Simulation summary

rVV10 predicts that ordered W₀.₅Mo₀.₅O₃ [Pm, monoclinic] has a bulk elastic modulus of 65 GPa.
PBEsol predicts that MnFe₃Co₄B₄ [Amm2, orthorhombic] has a volume of 8.5 A^3/atom.
PBE0@PBE predicts that a 2D slab of bismuth telluride has a VBM depth below vacuum of 6.10 eV.
PBE predicts that ordered Ta₀.₅Nb₀.₅P [Cm, monoclinic] has a formation energy of -1.00 eV per atom.
PBEsol predicts that the (101̄1) surface plane of GST124 [R3̄m, rhombohedral] (11.0 Å thick film) (remark: doubtful) has a DOS within ~0.2 eV of EF of 0.220 states/eV per atom.
PBEsol gives Fe₅Co₄Ni [P4/mmm, tetragonal] (remark: without LO-TO splitting) a highest-frequency Γ mode without LO–TO splitting of 278 1/cm.
PBE predicts that AgSb₃ [Pm3̄m, cubic] has a volume of 25.7 A^3/atom.
PBEsol predicts that Cd₂HF₃ [Pn3̄m, cubic] has an electron effective mass m* of 0.84 m0.
WC predicts that the (100) surface plane of gallium phosphate [I4̄, tetragonal] (9.9 Å thick film) has a VBM depth below vacuum of 8.47 eV.
PET-OMAD-S+D3(BJ) (machine-learned potential) gives a 2D slab of GeAsSe [Pnna, orthorhombic] (2 ML) a cleavage energy Ecl of 0.58 J/m2.
PBEsol gives the (112̄0) surface plane of PbCdSe₂ [R3̄m, rhombohedral] (8.3 Å thick film) an average distance from each atom to its closest neighbor of 2.674 angstrom, a film thickness measured between the outermost atomic centers of 6.896 angstrom and a separation of the closest pair of atoms of 2.603 angstrom.
PBE predicts that the (100) surface plane of Ge₅Si [Imm2, orthorhombic] (8.0 Å thick hydrogen-passivated film) has a theoretical lowest direct band-gap energy E_dir of 1.204 eV.
LDA predicts that neutral V_Ni in C15 ScNi₂ (supercell size: 24 atoms, chemical potential limit: Ni-rich) (remark: doubtful: it includes the strain energy of another functional's geometry) has a defect formation energy of 2.53 eV.
r²SCAN gives the (100) surface plane of CsCNS [Pnma, orthorhombic] (8.2 Å thick film) a surface energy σ of 0.13 J/m2.
B3LYP predicts that Cs substituting for K in KSn2Cl5 [Fmmm] (1 in 4) has a theoretical largest gap near EF of 4.342 eV and a theoretical ε(lowest unoccupied) − ε(highest occupied) of 4.342 eV.
PBE gives the (110) surface plane of CoNi₂Cu₃ [Pmmm, orthorhombic] (6.2 Å thick film) a surface energy σ of 1.68 J/m2.
PBEsol predicts that a neutral Zn vacancy in CdZnO2 [R3m] (28-atom cell) has an average outward relaxation of the first-neighbor shell around the defect of 0.386 angstrom and a displacement d_max of the most displaced host atom of 0.435 angstrom.
PBEsol predicts that the (101̄0) surface plane of SrCa₂F₆ [P3̄m1, trigonal] (10.2 Å thick film) has a VBM depth below vacuum of 7.26 eV.
PBE+D3(BJ) predicts that CuGaBr₄ [C2/m, monoclinic] has a formation energy of -0.73 eV per atom.
SevenNet-0 (machine-learned potential) predicts that Ta₃NbCr₂N₆ [P3, trigonal] has a bulk elastic modulus of 229 GPa.
r²SCAN predicts that a neutral Tl-on-Ni antisite in Ni2TlS2 [I4/mmm] (25-atom cell) has an average outward relaxation of the first-neighbor shell around the defect of 0.475 angstrom and a displacement d_max of the most displaced host atom of 0.477 angstrom.
r²SCAN gives neutral Pd_Si (next to 8 Pd and 1 Pt) in PtPd₅Si₃ [Amm2, orthorhombic] (36-atom supercell) a DOS within ~0.4 eV of EF of 0.317 states/eV per atom.
BLYP gives the (100) surface plane of ordered TiSi₀.₅Ge₀.₅ [Pmn2₁, orthorhombic] (5.5 Å thick film) a work function of 3.58 eV.
LDA gives the (100) surface plane of YSc₂InN₄ [I4/mmm, tetragonal] (7.0 Å thick film) an electron affinity of 3.15 eV.
HSE06+D3(BJ) gives the (110) surface plane of zinc blende aluminum arsenide (8.1 Å thick film) an electron affinity of 3.98 eV. Experiment gives AlAs (F-43m) an electron affinity of 3.5 eV (300 K).
PBEsol gives a neutral Co-on-Si antisite in Co2NiRuSi8 [Fmmm] (24-atom cell) a DOS within ~0.4 eV of EF of 0.428 states/eV per atom, a spin polarisation near the Fermi level of -1.75 %, a net spin magnetic moment per cell of 0.346 Bohr magnetons and a largest atomic spin magnetic moment of 0.331 Bohr magnetons.
PBE predicts that rutile vanadium dioxide [P4₂/mnm, tetragonal] has a formation energy of -2.37 eV per atom. In the lab, it shows a formation enthalpy of -713 kJ/mol (tetragonal).
LDA predicts that neutral Te_S (3-fold site) in BiSb₃S₂Te₄ [P1, triclinic] (30-atom simulation cell, with respect to the elemental phases) has a defect formation energy of 0.34 eV.
PBEsol predicts that VPtNi [Pmmm, orthorhombic] has a DOS within ~0.2 eV of EF of 0.799 states/eV per atom.
PBE gives CoPt₂CuAl₈ [Cmmm, orthorhombic] a volume of 16.8 A^3/atom.
PBE gives w-indium nitride a lattice constant a of 3.575 angstrom, a lattice parameter c of 5.778 angstrom, a density ρ of 6.691 g cm⁻³, an average distance from each atom to its closest neighbor of 2.179 angstrom and a mean nearest-neighbour (NN) distance of indium for a coordination number of 4 of 2.182 angstrom. When InN (P63mc) is measured, a = 3.54 Å (wurtzite, 298 K) and the density is 7 g/cm³.
PET-OMAD-S (machine-learned potential) gives chalcopyrite copper indium diselenide [I4̄2d, tetragonal] a volume of 24.1 A^3/atom. As measured, CuInSe2 (I-42d) has a volume of 24.26 Å³/atom (diffraction).